Computed values

Mn2Sb (P4/nmm), +4.5% shear strain between [001] and [110]; revTPSS (remark: not the ground state); electronic DOS in a window of about ±0.2 eV centered on the Fermi energy: 0.818 states/eV per atom; spin polarization P close to the Fermi level: -38.97 %; largest atomic spin magnetic moment: 3.086 Bohr magnetons [observed: unstrained Mn2Sb (P4/nmm): ordered moment 3.87 μB (for Mn, the larger of two Mn sites' moments, by neutron diffraction)]
AlAsMn$_{2}$Sm (I4mm); PBEsol; electronic DOS in a window of about ±0.2 eV centered on the Fermi energy: 2.201 states/eV per atom; spin polarization P close to the Fermi level: 56.27 %; largest atomic spin magnetic moment: 5.298 Bohr magnetons
B1 AsY; BLYP; electronic DOS in a window of about ±0.2 eV centered on the Fermi energy: 0.093 states/eV per atom; Hill-averaged shear modulus G$_{H}$: 49.14 GPa; isotropic Young's modulus in the Voigt–Reuss–Hill (VRH) scheme: 119.6 GPa; elastic stiffness c11: 156.7 GPa; elastic stiffness c12: 27.20 GPa; elastic stiffness c44: 40.80 GPa
Ti2NbTa2C5 (R3m), -2.25% uniaxial strain along [0001]; r2SCAN; electronic DOS in a window of about ±0.2 eV centered on the Fermi energy: 0.308 states/eV per atom; energy relative to the unstrained structure: 8.548 meV/atom; uniaxial tensile stress (negative in compression): -11.04 GPa
AlBNSb (P$\bar{6}$m2); LDA (remark: doubtful); electronic DOS in a window of about ±0.2 eV centered on the Fermi energy: 0.077 states/eV per atom
C15 ZrCr2 (Fd-3m); PBEsol; electronic DOS in a window of about ±0.2 eV centered on the Fermi energy: 0.657 states/eV per atom
rock-salt CTi (Fm$\bar{3}$m); PBEsol; electronic DOS in a window of about ±0.2 eV centered on the Fermi energy: 0.150 states/eV per atom; average band velocity magnitude at E$_{F}$: 5.629 10⁵ m/s; Hill-averaged shear modulus G$_{H}$: 191.1 GPa; isotropic Young's modulus in the Voigt–Reuss–Hill (VRH) scheme: 463.4 GPa; elastic stiffness c11: 558.9 GPa; elastic stiffness c12: 123.1 GPa [observed: shear modulus 193.1 GPa, Young's modulus 450 GPa, C11 500 GPa (NaCl structure), C12 110 GPa (single crystal)]
Ba$_{2}$NbO$_{6}$Ti (P4/mmm), (110) biaxial strain, ε = -2%; LDA; electronic DOS in a window of about ±0.2 eV centered on the Fermi energy: 0.184 states/eV per atom; energy relative to the unstrained structure: 12.85 meV/atom; average in-plane stress (σ$_{xx}$ + σ$_{yy}$)/2 (tensile > 0): -8.380 GPa
C$_{4}$MoNbW$_{2}$ (Pmm2), cell parameters taken from CrW$_{2}$NbC$_{4}$; PBE; electronic DOS in a window of about ±0.2 eV centered on the Fermi energy: 0.355 states/eV per atom
rock-salt InTe, under 2 GPa pressure; PBE+D3; electronic DOS in a window of about ±0.2 eV centered on the Fermi energy: 0.457 states/eV per atom
CoAgCu2 (Pmm2); AM05; electronic DOS in a window of about ±0.2 eV centered on the Fermi energy: 0.895 states/eV per atom; average band velocity magnitude at E$_{F}$: 2.908 10⁵ m/s; spin polarization P close to the Fermi level: -62.09 %; largest atomic spin magnetic moment: 1.513 Bohr magnetons
In$_{6}$Sn (C2/m); SCAN (remark: doubtful: the k-mesh, or the interpolation on it, may be too coarse); electronic DOS in a window of about ±0.2 eV centered on the Fermi energy: 0.419 states/eV per atom
CHf$_{2}$Si (Pmc2$_{1}$); r2SCAN; electronic DOS in a window of about ±0.2 eV centered on the Fermi energy: 0.200 states/eV per atom
Ge$_{2}$NbSi$_{2}$Ti (F222); PBEsol; electronic DOS in a window of about ±0.2 eV centered on the Fermi energy: 0.276 states/eV per atom
CdNi3O4 (Pm-3m); LDA; electronic DOS in a window of about ±0.2 eV centered on the Fermi energy: 0.835 states/eV per atom
NaCl-type AgF; r2SCAN (remark: doubtful); electronic DOS in a window of about ±0.2 eV centered on the Fermi energy: 0.094 states/eV per atom
IrPt2CuAl2 (P-4m2); MS2 (remark: doubtful); electronic DOS in a window of about ±0.2 eV centered on the Fermi energy: 0.457 states/eV per atom
B$_{2}$CoPd (P2$_{1}$/m); PBE; electronic DOS in a window of about ±0.2 eV centered on the Fermi energy: 0.486 states/eV per atom
Al$_{3}$Co$_{2}$FeNi$_{2}$ (I4mm), uniaxially strained by +1.6% along [100], zero transverse strain; PBEsol; electronic DOS in a window of about ±0.2 eV centered on the Fermi energy: 0.557 states/eV per atom; spin polarization P close to the Fermi level: -20.90 %; largest atomic spin magnetic moment: 2.779 Bohr magnetons; energy relative to the unstrained structure: 2.803 meV/atom; uniaxial tensile stress (negative in compression): 5.235 GPa
BaIPZr (R3m), (10$\bar{1}$0) biaxial strain, ε = -2.4%; revTPSS (remark: doubtful); electronic DOS in a window of about ±0.2 eV centered on the Fermi energy: 0.321 states/eV per atom
RuMo2Al (Fm-3m), on the lattice of RuCo2Al; LDA; electronic DOS in a window of about ±0.2 eV centered on the Fermi energy: 0.906 states/eV per atom; average band velocity magnitude at E$_{F}$: 4.553 10⁵ m/s
BaS$_{3}$Ta (P6$_{3}$/mmc), cell parameters taken from BaVS$_{3}$; r2SCAN; electronic DOS in a window of about ±0.2 eV centered on the Fermi energy: 0.245 states/eV per atom
Mg2PtPb (P63/mmc); TPSS; electronic DOS in a window of about ±0.2 eV centered on the Fermi energy: 0.198 states/eV per atom
Fe$_{2}$O$_{6}$SnSr (P4/mmm); PBE; electronic DOS in a window of about ±0.2 eV centered on the Fermi energy: 0.306 states/eV per atom; spin polarization P close to the Fermi level: -1.38 %; largest atomic spin magnetic moment: 2.696 Bohr magnetons